CdI2-type Se<sub>2</sub>Sn by r2SCAN+rVV10 (remark: without LO-TO splitting) -> highest zone-center phonon 250 cm-1
InN, -1.5% isotropic strain within the (0001) plane by GFN1-xTB (tight binding) (remark: without LO-TO splitting) -> highest zone-center phonon 440 cm-1 [lab value: InN (F-43m): highest zone-centre phonon = 457 cm⁻¹ (film, Raman scattering)]
Co3O4 (Fd-3m), +4.5% biaxial strain in the (001) plane by CHGNet 0.3.0 (machine-learned potential) (remark: without LO-TO splitting) -> highest zone-center phonon 385 cm-1 [lab value: Co3O4 (Fd-3m): highest zone-centre phonon = 690 cm⁻¹ (roughly, at room temperature, by Raman scattering, on a polycrystal)]
CaCuP (P63/mmc), -1.5% uniaxial strain along [0001] by r2SCAN (remark: without LO-TO splitting) -> highest zone-center phonon 300 cm-1
CO<sub>6</sub>SiSn (No. 3) by MACE-MPA-0 (machine-learned potential) (remark: without LO-TO splitting) -> highest zone-center phonon 1114 cm-1
HgLiMgPd (No. 216) by optB86b-vdW (remark: without LO-TO splitting) -> highest zone-center phonon 341 cm-1
CsCl-type PdLi (Pm-3m) by optB86b-vdW (remark: without LO-TO splitting) -> highest zone-center phonon 384 cm-1
rhombohedral GeTe by PET-MAD-S 1.6 (machine-learned potential) (remark: without LO-TO splitting) -> highest zone-center phonon 147 cm-1 [lab value: highest zone-centre phonon = 122 cm⁻¹ (rhombohedral, A1 mode, Raman)]
Co<sub>2</sub>Cu<sub>2</sub>N (No. 123) by PET-OMat-S (machine-learned potential) (remark: without LO-TO splitting) -> highest zone-center phonon 652 cm-1
Cl<sub>6</sub>K<sub>2</sub>PbSn (No. 123) by MACE-MPA-0 (machine-learned potential) (remark: without LO-TO splitting) -> highest zone-center phonon 258 cm-1
SrMg2Al (P4/mmm), on the lattice of SrMg2Tl by PBEsol (remark: without LO-TO splitting) -> highest zone-center phonon 230 cm-1
RuCoAl2 (P4/mmm) by PET-OMat-S (machine-learned potential) (remark: without LO-TO splitting) -> highest zone-center phonon 365 cm-1